{"formula": "tetragonal Ni3Co4Fe7", "sg": "No. 99", "case": "+2.25% shear strain between [110] and [001]", "xc": "DFT-PBEsol", "net moment [μB per atom]": 1.98}
{"formula": "rhombohedral PtFe2", "sg": "No. 155", "case": "on the lattice of Ru2Pt", "xc": "WC", "net moment [μB per atom]": 1.94}
{"formula": "tetragonal CuMnTe2", "sg": "No. 123", "xc": "DFT-PBEsol", "net moment [μB per atom]": 1.02}
{"formula": "tetragonal SrEuO2", "sg": "No. 123", "xc": "DFT-r2SCAN", "net moment [μB per atom]": 1.75}
{"formula": "cubic NiMn3", "sg": "No. 221", "xc": "DFT-PBEsol", "remark": "not the ground state", "net moment [μB per atom]": 0.00}
{"formula": "orthorhombic NiCoFe2", "sg": "No. 47", "case": "+2% biaxial strain in the (001) plane", "xc": "DFT-PBEsol", "net moment [μB per atom]": 1.53}
{"formula": "cubic PaSmBa2O6", "sg": "No. 225", "xc": "DFT-PBEsol", "net moment [μB per atom]": 0.50}
{"formula": "cubic lanthanum cobaltate", "xc": "DFT-r2SCAN", "remark": "doubtful", "net moment [μB per atom]": 0.32, "experiment": "LaCoO3 (phase not stated): saturation moment per atom 0.14 μB (epitaxial film under tensile strain)"}
{"formula": "Na3Ag2V2F13", "sg": "C2/m", "xc": "PBE+U", "net moment [μB per atom]": 0.10}
{"formula": "tetragonal RuTiPb2O6", "sg": "No. 123", "xc": "DFT-HSE06", "net moment [μB per atom]": 0.20}
{"formula": "hexagonal PdCo", "sg": "No. 187", "xc": "DFT-PBE", "net moment [μB per atom]": 1.07, "experiment": "PdCo (alloy, Fm-3m): saturation moment per atom 1.165 μB (magnetic induction)"}
{"formula": "tetragonal MnMo", "sg": "No. 123", "xc": "DFT-r2SCAN", "net moment [μB per atom]": 0.00}
{"formula": "Co2SiGe", "sg": "P4/mmm", "case": "+2% uniaxial strain along [110]", "xc": "DFT-r2SCAN", "net moment [μB per atom]": 0.47}
{"formula": "monoclinic SnVTe4", "sg": "No. 10", "xc": "PBE+D3(BJ)", "net moment [μB per atom]": 0.14}
{"formula": "tetragonal FeTiBa2O6", "sg": "No. 123", "xc": "DFT-PBE", "net moment [μB per atom]": 0.34}
{"formula": "monoclinic Ni3Cr3B2", "sg": "No. 4", "xc": "DFT-PBE", "net moment [μB per atom]": 0.27}
{"formula": "FeCl2", "case": "sheet, on the lattice of FeBr2", "xc": "DFT-r2SCAN", "net moment [μB per atom]": 1.33}
{"formula": "BaBVO5", "sg": "P3221", "xc": "PBE+U", "net moment [μB per atom]": 0.00}
{"formula": "orthorhombic NiMn4Y", "sg": "No. 63", "xc": "DFT-PBE", "net moment [μB per atom]": 1.09}
{"formula": "VBiBr6", "case": "2D sheet, +1% uniaxial strain along a shortest lattice vector", "xc": "DFT-PBEsol", "net moment [μB per atom]": 0.25}
{"formula": "orthorhombic CrCTe", "sg": "No. 31", "case": "+1% biaxial strain in the (010) plane", "xc": "DFT-PBE", "net moment [μB per atom]": 0.72}
{"formula": "rhombohedral AlFeBi2O6", "sg": "No. 146", "case": "+2% biaxial strain in the (0001) plane", "xc": "LAK", "remark": "not the ground state", "net moment [μB per atom]": 0.50}
{"formula": "rhombohedral VSTe", "sg": "No. 160", "case": "at 2 GPa", "xc": "vdW-DF-cx", "net moment [μB per atom]": 0.25}
{"formula": "tetragonal MnAuAs", "sg": "No. 129", "xc": "r²SCAN+rVV10", "remark": "not the ground state", "net moment [μB per atom]": 0.00}